Simulation summary

## Zr9O2N4 in P-3c1, (10-13) surface
r2SCAN meta-GGA results
workfunction: 2.80 eV

## Cu2TlO2 in Imma
r2SCAN meta-GGA results
net spin moment: 0.00 μ_B/atom

## LiSr4Ag3 in Pmm2
r2SCAN+rVV10 results
incompressibility: 26 GPa

## Cu3YS3 in R-3, temperature: 300, doping: 20
scattering in proportion to the density of states in r2SCAN with spin-orbit coupling results
Seebeck coefficient α with DOS-proportional scattering at an n-type carrier density of 10²⁰ cm⁻³ and 300 K: -148 uV/K
Seebeck coefficient at 300 K and a hole concentration of 10²⁰ cm⁻³ (scattering rate proportional to the DOS): 90 uV/K

## Ir2Sr3O9 in R-3c, neutral Va_O center, O-rich
r2SCAN meta-GGA results
formation energy: 1.81 eV

## Ga5Ni3Ca2 in Ibam, He_i center
r2SCAN meta-GGA results
binding energy of a single interstitial He atom: -1.90 eV
change in cell volume induced by one extra helium atom: 6.5 Å³
He-induced change in net cell magnetic moment (one atom added): 0.10 μ_B

## SrSiF6 in R-3m
r2SCAN+rVV10 results
formation energy from the elements: -3.86 eV per atom

## triclinic CuWO4 in P-1
r2SCAN meta-GGA results
elongation ratio of the Wulff shape: 1.53
flatness of the Wulff construction: 1.45
Wulff area fraction of the main facet family: 35 %
area-averaged γ of the equilibrium crystal shape (ECS): 0.603 J/m^2
formation energy of a 5 nm nanoparticle: -1.735 eV per atom
particle sphericity from the Wulff construction: 0.85

## Cu3As in Pmmn
r2SCAN meta-GGA results
volume: 12.8 Å³/atom
expt.: Cu3As (P-3c1): volume 13.48 Å³/atom (diffraction)

## Cu16Ga15WSe24S8 in P1
r2SCAN meta-GGA results
calculated band gap: 0.17 eV

## Sc2Ni2Ge in C2/c
r2SCAN meta-GGA results
surface energy of the most stable facet and termination: 1.48 J/m^2
work function of the most stable termination of the lowest-energy surface: 3.88 eV

## Mo2CaO4(100) surface in I-4m2, atoms: as cut, against: InP
r2SCAN meta-GGA results
semilocal ionisation potential IP = E_vac − E_V: 6.14 eV
depth of the conduction band minimum below the vacuum level in semilocal DFT: 5.49 eV
E_CBM − E_CBM(InP) at the semi-local DFT level: -1.15 eV
hole injection barrier from InP without a hybrid functional: 0.77 eV
lower of the electron and hole injection barriers from InP in non-hybrid DFT: -1.15 eV

## Fe2Al3 in I4/mmm, (001) surface
r2SCAN meta-GGA results
r²SCAN adsorption energy of H: -0.23 eV
CH3 adsorption energy using the regularized-restored SCAN (r²SCAN) functional: 0.17 eV
r2SCAN adsorption energy of H relative to that of CH3: -0.40 eV

## In4GeSe4(111) surface in Pa-3
r2SCAN+rVV10 results
surface energy σ: 0.62 J/m^2

## thortveitite-type Cd2As2O7(110) surface
r2SCAN meta-GGA results
remark: edges about 0.5 eV deeper on a face of like energy
depth of the conduction band minimum below the vacuum level in semilocal DFT: 4.73 eV
semilocal ionisation potential IP = E_vac − E_V: 7.27 eV

## 6H-RuBaO3(10-10) surface in P6_3/mmc
r2SCAN meta-GGA results
r²SCAN adsorption energy of H: -1.025 eV
CO adsorption energy using the regularized-restored SCAN (r²SCAN) functional: -2.02 eV
r2SCAN adsorption energy of H relative to that of CO: 1.00 eV